Simulation summary

AlPtNi (I4mm, no. 107) was studied in PET-OMat-S (machine-learned potential), where its mean atomic volume equals 13 A^3/atom. NaNCO (R3m, no. 160) (biaxially strained by +0.5% in the (0001) plane) was studied in DFT (LDA), where its mean atomic volume equals 13 A^3/atom. Experiment gives unstrained NaNCO (R3m) a volume of 13.93 Å³/atom (diffraction).